r2SCAN+D3(BJ) predicts that 2H-WSe2 [P63/mmc] (pressurized to 4.5 GPa) has an average volume per atom of 19.1 Å^3/atom. Measurements on WSe2 (P63/mmc) at ambient pressure find a volume of 20.15 Å³/atom (diffraction). HSE06 hybrid DFT predicts that Ca1 F6 Li1 Y1 [P3] has an average volume per atom of 11.6 Å^3/atom. HSE06 hybrid DFT gives RuNi2Ge3 [P4/mmm] an average volume per atom of 12.8 Å^3/atom. PBEsol+D3 gives RbInO2 [R-3m] an average volume per atom of 15.2 Å^3/atom. r2SCAN meta-GGA predicts that Ge4SSeTe2 [R3m] (at 3 GPa) has an average volume per atom of 23.2 Å^3/atom. HSEsol predicts that Ag10 Au1 Pt1 [Fmmm] (+1.5% (100) biaxial strain) has an average volume per atom of 16.9 Å^3/atom. PET-OMat-S (machine-learned potential) predicts that half-Heusler LiZnAs [F-43m] (at 4.5 GPa) has an average volume per atom of 16.5 Å^3/atom. DFT (PBEsol) gives Ba2SrY4O9 [R3] an average volume per atom of 16.4 Å^3/atom. SOGGA gives Al1 Ta2 Zn1 [I4/mmm] an average volume per atom of 15.9 Å^3/atom. DFT-LDA gives 1T-HfS2 [P-3m1] an average volume per atom of 20.3 Å^3/atom. DFT (PBEsol) gives Al1 Au2 Hf1 [P63/mmc] an average volume per atom of 17.9 Å^3/atom. HSE06+D3(BJ) gives Ir1 Se4 Sn1 [C2/m] (+1.6% (100) biaxial strain) an average volume per atom of 22.1 Å^3/atom. DFT-LDA predicts that Ag2 Br6 Pb1 Sn1 [Cm] (+1% (001) biaxial strain) has an average volume per atom of 33.6 Å^3/atom. OFR2 gives Ag1 Cu1 In2 Te4 [I-4] (pressurized to 3 GPa) an average volume per atom of 29.6 Å^3/atom. HSE06 hybrid DFT predicts that Fe1 Rh1 Si2 [P4/mmm] has an average volume per atom of 11.9 Å^3/atom. DFT (PBEsol) predicts that Bi6 Ca4 O13 [Amm2] has an average volume per atom of 16.0 Å^3/atom.